Computed values

| formula | symmetry | case | experiment | theory | remark | result |
|---|---|---|---|---|---|---|
| MgZrIrCo | F-43m, no. 216 | - | - | WC | - | wavenumber of the lowest-lying optical phonon at the Brillouin zone centre (negative if imaginary) 166.9 1/cm |
| LiGaSe2 | P-4m2 | - | - | PBEsol | doubtful | hole conductivity effective mass (directional harmonic mean) 0.438 m₀ |
| CuAsN2 | I-42d, no. 122 | keeping the CuPN2 lattice | - | r2SCAN | - | calculated smallest valence-to-conduction band gap at the same k-point 1.138 eV |
| epsilon-titanium monoxide | - | (0001) biaxial strain, ε = +3% | unstrained TiO (Fm-3m): volume 9.89 Å³/atom (diffraction) | HSE06 | - | volume 11 Å³/atom |
| MgCd2HgS4 | I-42m, no. 121 | - | - | PET-OMAD-S (machine-learned potential) | - | VRH shear modulus G 16.62 GPa; VRH-averaged elastic modulus E 45.55 GPa; elastic stiffness constant C11 70.21 GPa; elastic stiffness constant C12 52.08 GPa; elastic stiffness constant C13 52.51 GPa; elastic stiffness constant C33 71.96 GPa |
| Ga5PAs2Sb2 | Imm2, no. 44 | - | - | HSE06 | - | volume 25 Å³/atom |
| AgAlS2 (silver aluminum sulfide) | P-4m2, no. 115 | at 1.5 GPa | - | r2SCAN+D3(BJ)-ATM | - | static k value 7 |
| RbMgTlF4 | I4mm, no. 107 | - | - | LDA | - | volume 15 Å³/atom |
| MoAs2 (molybdenum diarsenide) | C2/m, no. 12 | +4.5% axial strain along [001] at fixed cross-section | - | PBEsol | - | average DOS within approximately ±0.2 eV of the Fermi level 0.337 states/eV per atom; energy relative to the unstrained structure 27.04 meV atom⁻¹; tension-positive uniaxial stress 11.15 GPa |
| TaAlSn | Imma, no. 74 | - | - | r2SCAN | - | volume 23 Å³/atom |
| Sc2CF2 | P-3m1, no. 164 | - | - | HSE06+D3(BJ) | - | calculated smallest valence-to-conduction band gap at the same k-point 2.385 eV; VRH shear modulus G 67.95 GPa; VRH-averaged elastic modulus E 162.1 GPa; elastic stiffness constant C11 293.2 GPa; elastic stiffness constant C12 78.77 GPa; elastic stiffness constant C13 60.69 GPa |
| BeO (beryllium oxide) | P4_2/mnm, no. 136 | (100) biaxial strain, ε = -1.2% | - | PBEsol | - | energy relative to the unstrained structure 2.867 meV atom⁻¹; average in-plane stress (tensile positive) -5.073 GPa |
| Pd2In3 | P-3m1, no. 164 | [0001] axis strained uniaxially by -2.4% | - | MACE-MPA-0 (machine-learned potential) | without LO-TO splitting | highest-frequency Γ mode without LO–TO splitting 194 1/cm |
| CdI2-type vanadium diiodide | - | [1-100] axis strained uniaxially by +1.5% | - | HSE06+D3 | - | volume 34 Å³/atom |
| Cd2Mn3SSe4 | R3m, no. 160 | - | - | PBEsol | not the ground state | magnetic moment 1.5 Bohr magnetons per atom |
| Ba2Sr2P2O | I4/mmm, no. 139 | - | - | MACE-MPA-0 (machine-learned potential) | - | VRH shear modulus G 29.52 GPa; VRH-averaged elastic modulus E 73.62 GPa; elastic stiffness constant C11 108.3 GPa; elastic stiffness constant C12 28.17 GPa; elastic stiffness constant C13 23.47 GPa; elastic stiffness constant C33 76.63 GPa |
| V2Fe | P-3m1, no. 164 | at 7.5 GPa | - | r2SCAN | - | relative volume change -2.928 % |
| LiCoBr4 | I-4 | - | - | LDA | - | calculated energy gap 0.0 eV |
| Cu3Sc3SiSe8 | P-4 | -2.4% biaxial strain in the (001) plane | - | r2SCANh | - | calculated smallest valence-to-conduction band gap at the same k-point 2.375 eV |
| TiZrCu | I4mm, no. 107 | - | - | r2SCAN-L | - | volume 17 Å³/atom |
| NaLi2Zr3Rh3Sn3 | Imm2, no. 44 | at 3 GPa | - | r2SCAN | - | calculated smallest valence-to-conduction band gap at the same k-point 1.524 eV |
| AlBN2 | Pm, no. 6 | (100) biaxial strain, ε = +1.5% | - | LDA | - | volume 9 Å³/atom |
| L10 CoPt | P4/mmm | +2.4% uniaxial strain along [110] | unstrained CoPt (P4/mmm): net moment 1.2 μB/atom | BLYP | - | magnetic moment 1.1 Bohr magnetons per atom |
| B2NP | Pmn2_1, no. 31 | -2.25% axial strain along [010] at fixed cross-section | - | r2SCAN | - | calculated energy gap 0.8 eV |
| Mg2Cd2SSe2Te | Amm2 | - | - | HSE06 | - | ΔEf -1.0 eV/atom |
| Si6Sn2CGe3 | Fmm2 | - | - | optB86b-vdW | doubtful: it includes the strain energy of another functional's geometry | ΔEf 0.3 eV/atom |
| In2AuAlSb2P2 | P1 | - | - | LC-ωPBE | - | calculated smallest valence-to-conduction band gap at the same k-point 5.307 eV |
| InAl4BiSb4 | Cm | - | - | HSE06 | - | calculated energy gap 1.4 eV |
| Sc3Pt2 | P-3m1 | - | - | r2SCAN | - | out-of-plane (c-axis) ρλ product 15.63 10⁻¹⁶ Ω m² |
| Rb2TlRhF6 | Fm-3m, no. 225 | - | - | B1WC | without LO-TO splitting | highest-frequency Γ mode without LO–TO splitting 543 1/cm |
| BeCdGe2As4 | I-4, no. 82 | - | - | PET-OMat-S (machine-learned potential) | without LO-TO splitting | highest-frequency Γ mode without LO–TO splitting 465 1/cm |
| TlCu3O2 | P2, no. 3 | - | - | r2SCAN+rVV10+SOC | doubtful: the gap is so narrow that the bands may be crossed or inverted | calculated smallest valence-to-conduction band gap at the same k-point 0.027 eV |